Crystal  Symmetry  experiment  Functional  Remark  Bulk modulus B_0 [GPa]
ordered Al0.4Sc0.6N  C2/m, no. 12  -  MACE-MPA-0 (machine-learned potential)  -  220
CdNiSeTe  R3m, no. 160  -  PET-OMat-S (machine-learned potential)  -  51
EuMnSb2  I4/mmm  -  PET-OMat-S (machine-learned potential)  not the ground state  17
ruthenium germanide (RuGe)  Pm-3m, no. 221  -  DFT (LDA)  -  251
PtS2  P-3m1  -  PBE+D3(BJ)  -  61
intermetallic Mn2CoPtNi4  Pmm2, no. 25  -  PET-OMat-S (machine-learned potential)  -  163
2H-InAs  -  InAs (F-43m): bulk modulus = 59.1 GPa (300 K, average of literature values)  MACE-MPA-0 (machine-learned potential)  -  53
tetragonal ZrO2  -  ZrO2 (phase not stated): bulk modulus = 212 GPa  DFT-PBE  -  165
fluorite-type SnO2  Fm-3m  SnO2 (rutile, P42/mnm): bulk modulus = 218 GPa (K' fixed at 7)  DFT (r2SCAN)  -  227
tantalum vanadium molybdenum phosphide (TaVMo2P4)  Pmm2, no. 25  -  PET-OMat-S (machine-learned potential)  -  191
ordered Sn0.125Ge0.125Si0.75  R3m, no. 160  -  MACE-MPA-0 (machine-learned potential)  -  77
molybdenum nitride (MoN2)  P63/mmc, no. 194  MoN2 (3-layer polytype, R3m): bulk modulus = 77 GPa (powder, 300 K, synchrotron XRD in diamond-anvil cell)  PET-OMAD-S (machine-learned potential)  -  319
LiYTe2  R-3m  -  DFT-PBEsol  -  37
LaYAlGaO6  R3  -  DFT-PBE  -  156
B2Te5  I4/m  -  DFT-PBE  -  20
intermetallic W6Mo  Fmmm, no. 69  -  GFN1-xTB (tight binding)  -  244
lonsdaleite (C)  P63/mmc  C (diamond): bulk modulus = 443 GPa (isothermal)  revPBE  -  411
cobalt manganese telluride (CoMn3Te4)  C2/m, no. 12  -  MACE-MPA-0 (machine-learned potential)  -  40
bismuth silver oxide (BiAgO2)  R-3m, no. 166  -  optB88-vdW  -  84
Sr2MoCrO6  P4/mmm  -  PET-OMat-S (machine-learned potential)  not the ground state  152
intermetallic PtCuAl  F-43m, no. 216  -  PET-OMat-S (machine-learned potential)  -  131
intermetallic MnPtPd2Co4  Pmmm, no. 47  -  MACE-MPA-0 (machine-learned potential)  -  174
HgSiSb2  R3m, no. 160  -  PET-OMAD-S (machine-learned potential)  -  47
NbSiC2  P63mc  -  DFT-PBEsol  -  201
rutile HfO2  P42/mnm, no. 136  HfO2 (PbCl2 type, Pnma): bulk modulus = 340 GPa  MACE-MPA-0 (machine-learned potential)  -  211
ordered CuIn0.5Al0.5O2  C2/m, no. 12  -  SevenNet-0 (machine-learned potential)  -  140
zincblende InP  F-43m, no. 216  bulk modulus = 72 GPa (zincblende)  DFT (LDA)  -  72
Pd2IrPtGe4  Pm  -  MACE-MPA-0 (machine-learned potential)  -  137
cadmium aluminum gallium telluride (CdAlGaTe4)  I-4, no. 82  -  SevenNet-l3i5 (machine-learned potential)  -  24
GaAlNP  Cm  -  MACE-MPA-0 (machine-learned potential)  -  105
intermetallic LaZn  Pm-3m, no. 221  -  DFT-PBEsol  -  53
wurtzite MgO  P63mc  MgO (Fm-3m): bulk modulus = 164 GPa  DFT (r2SCAN)  -  124